According to DD-r2SCANH with spin-orbit coupling, Tl2Al(BO3)3 (C2/c) has a computed band gap of 4.3 eV.
According to HSE, LaHoSiO4Te (Pbcm) (remark: 4f levels left out) has a computed band gap of 2.8 eV.
At the HSE level, KTaN2 (I-42d) shows a computed band gap of 3.7 eV. Experiment gives KTaN2 (Pbca) a band gap of 2.5 eV (powder, diffuse reflectance).
At the r²SCAN level, SrCaSc2Sb2S2 (I4/mmm) shows a computed band gap of 0.0 eV.
At the r2SCAN+rVV10 level, Rb4Tl2PbHg8CdS16 (F222) shows a computed band gap of 1.0 eV.
According to r2SCANh, K7PbPdTa7O24 (R3m) has a computed band gap of 2.1 eV.
At the HSE level, Ba3BiO5 (P21/c) shows a computed band gap of 0.8 eV.
According to r2SCAN+rVV10, K3NaZn12O14 (Pm) has a computed band gap of 1.1 eV.
According to HSE, Cu2Cr3IrSe8 (P4332) has a computed band gap of 0.0 eV.
At the r²SCAN level, HgUO4 (Cmmm) shows a computed band gap of 1.9 eV.
At the HSE level, SnTe (Cmcm) shows a computed band gap of 0.2 eV. Experimentally, SnTe (NaCl type, Fm-3m) has a band gap of 0.18 eV (300 K).
At the HSE level, Ti4V4Re2O25 (P-1) shows a computed band gap of 4.2 eV.
At the HSE level, Ca3MnN3 (Cmcm) shows a computed band gap of 1.5 eV.
At the r²SCAN level, HfW2C3 (P63/mmc) shows a computed band gap of 0.0 eV.
According to r²SCAN, Ce6VO12 (R-3) has a computed band gap of 0.0 eV.
At the HSE level, ScTe2 (Pa-3) shows a computed band gap of 0.0 eV.
According to r²SCAN, Ba4Sr5B6N12 (P-43m) has a computed band gap of 2.5 eV.
According to HSE, Pd3Bi2S2 (I213) has a computed band gap of 0.0 eV.
According to HSE, Sr4Sb6O19 (I41/amd) has a computed band gap of 2.9 eV.
At the r²SCAN level, Ti6C5F (P-3m1) shows a computed band gap of 0.0 eV.
According to HSE, ordered SnSe0.5S0.5 (P21/m) has a computed band gap of 0.9 eV.
According to r2SCAN+rVV10, Be4PoSe3 (I-42m) has a computed band gap of 2.3 eV.
According to GW (G0W0@HSE06), HgZn2Te3 (Cc) (start: HSE06) has a computed band gap of 1.8 eV.
At the HSE level, HgInAsSe (R3m) shows a computed band gap of 0.2 eV.